Calculated properties

Crystal	Symmetry	Case	Theory	Remark	Result	experiment
BiAsSe	C2/m	-	r²SCAN+rVV10	-	calculated electronic band gap 0.00 eV	-
tetragonal perovskite SnTiO3	-	-	DFT-HSE06	-	calculated electronic band gap 2.23 eV	SnTiO3 (R-3): band gap = 1.82 eV (powder, diffuse reflectance)
orthorhombic Cs2AgCuO4	Amm2, orthorhombic	(010) face, 13.0 Å film	DFT-HSE06	-	ionization energy 4.76 eV	-
triclinic Cu4Cd2Si2Te5S3	P1, triclinic	-	DFT-HSE06	-	mean nearest-neighbour (NN) distance of tellurium for a coordination number of 4 2.632 Å	-
monoclinic SbAsSe4	Cm, monoclinic	-	DFT-r2SCAN	-	effective mass of electrons 0.30 m₀	-
HgZn3Se2Te2	P3m1	Sb substituting for Se (next to 4 Zn), 1 in 8	DFT-HSE06	doubtful: it includes the strain energy of another functional's geometry	ΔE_sub 2.22 eV	-
Ba2Mg2Ga	P-1	Al substituting for Ga, 1 in 6	PET-MAD-S 1.6 (machine-learned potential)	-	ΔE_sub 0.51 eV	-
tetragonal MgZn2Se3	I-4m2, tetragonal	-	PET-OMat-S (machine-learned potential)	-	volume per atom 24.7 A^3/atom	-
monoclinic Tl2TeCl2Br4	C2/m, monoclinic	-	DFT-HSE06	-	calculated direct band gap 3.171 eV; hole effective mass mh* harmonically averaged over directions 2.099 m₀	-
trigonal Ba3NbTi2O9	P-3m1, trigonal	neutral oxygen vacancy defect (next to 1 Nb and 1 Ti), 30-atom cell	PBEsol+DMFT	-	largest persistent d-electron local moment in the paramagnet 0.384 μB; largest instantaneous d-shell magnetic moment 1.517 μB	-
rhombohedral Sr4CaAl9	R-3m, rhombohedral	-	DFT-PBEsol	-	formation enthalpy -0.26 eV per atom	-
monoclinic bismuth selenide iodide (BiSeI)	P21/m, monoclinic	two-dimensional (2D) nanosheet, 3 layers	HSE06+D3	-	calculated electronic band gap 2.00 eV	bulk BiSeI (Pnma): optical gap = 1.28 eV (optical absorption)
hexagonal RbScTe2	P63/mmc, hexagonal	(11-20) face, 10.6 Å film	r²SCAN+D3(BJ)	-	electron affinity 3.04 eV	-
Y3Zn2Al3	Cmcm	(110) surface, 8.1 Å film	r²SCAN+D3(BJ)-ATM	-	electron work function 3.28 eV	-
MoCoGe	-	(001) slab, about 14 Å thick (on the ordered crystal's own axes), with Zr for the outermost Mo	DFT-r2SCAN	doubtful	electron work function 3.58 eV	-
hexagonal ZrAuIn	P63mc, hexagonal	-	r²SCAN+SOC	-	density of electronic states g(E) within roughly 0.2 eV on either side of the Fermi level 0.271 states/eV per atom	-
cubic LiCo2O4	Fd-3m, cubic	neutral antisite cobalt on the lithium sublattice, 28-atom cell	DFT (LDA)	-	density of electronic states g(E) within roughly 0.4 eV on either side of the Fermi level 0.800 states/eV per atom; degree of spin polarisation around EF -34.95 %; total magnetization of the cell 5.789 μB; maximum local spin moment 2.360 μB	-
rhombohedral Rh4As4TeSe3	R3, rhombohedral	-	SCAN0	-	volume per atom 17.6 A^3/atom	-
monoclinic YScTa2O8	C2, monoclinic	-	DFT-r2SCAN	-	lattice constant a 6.874 Å; b-axis length 10.78 Å; c lattice constant 5.006 Å	-
tetragonal Fe5CoRh2	I4/mmm, tetragonal	-	TM	-	density of electronic states g(E) within roughly 0.4 eV on either side of the Fermi level 0.633 states/eV per atom; degree of spin polarisation around EF -51.78 %; maximum local spin moment 2.950 μB	-
Au2InSbO4	P2/m	-	DFT-r2SCAN	-	theoretical density 9.054 g/cm^3; avg. NN distance rNN 2.090 Å; mean nearest-neighbour (NN) distance of indium for a coordination number of 6 2.201 Å; mean nearest-neighbour (NN) distance of antimony for a coordination number of 6 2.302 Å	-
hexagonal GaAl5	P-6m2, hexagonal	tin substituting for gallium, 1 in 4	DFT-r2SCAN	-	ΔE_sub 0.81 eV	-
monoclinic Ga3Al3P4Sb2	Cm, monoclinic	neutral aluminum vacancy defect (site 3 of 3), 36-atom cell, from the pure elements	DFT-r2SCAN	-	formation energy E_f 3.13 eV	-
tetragonal FePt2Ni	I-4m2, tetragonal	(100) face, 9.3 Å film	AM05	-	total magnetic moment per atom 1.11 μ_B/atom	-
Cd2OS	I-42d	-	DFT-r2SCAN	-	volume per atom 20.5 A^3/atom	-
monoclinic AlB2P2As	C2, monoclinic	-	DFT (LDA)	doubtful: it includes the strain energy of another functional's geometry	formation enthalpy -0.20 eV per atom	-
tetragonal MnFe3Ni	I4mm, tetragonal	-	DFT-PBEsol	-	elastic constant C44 139.2 GPa; maximum local spin moment 2.551 μB	-
triclinic La6Sn2Te3S	P-1, triclinic	potassium substituting for lanthanum (next to 2 S, 1 Sn and 3 Te), 1 in 18	BEEF-vdW	-	density of electronic states g(E) within roughly 0.4 eV on either side of the Fermi level 0.486 states/eV per atom	-
orthorhombic In5Al3Sb8	Amm2, orthorhombic	germanium substituting for antimony (site 4 of 6), 1 in 16	DFT-r2SCAN	-	ΔE_sub 0.94 eV	-
monoclinic Au3In2Bi2	C2/m, monoclinic	(001) face, 5.7 Å film	DFT-r2SCAN	-	avg. NN distance rNN 2.815 Å; vertical distance between the film's topmost and bottommost nuclei 4.003 Å; minimum nearest-neighbour distance 2.794 Å	-
monoclinic Au5Ag2Zn5	C2/m, monoclinic	cadmium substituting for gold (next to 4 Ag, 2 Au and 6 Zn), 1 in 15	DFT-HSE06	-	density of electronic states g(E) within roughly 0.4 eV on either side of the Fermi level 0.234 states/eV per atom	-
LaPt	-	(110) slab, about 13 Å thick, with Gd for the outermost La	DFT-HSE06	-	density of electronic states g(E) within roughly 0.2 eV on either side of the Fermi level 0.452 states/eV per atom; degree of spin polarisation around EF 2.48 %; maximum local spin moment 7.061 μB	-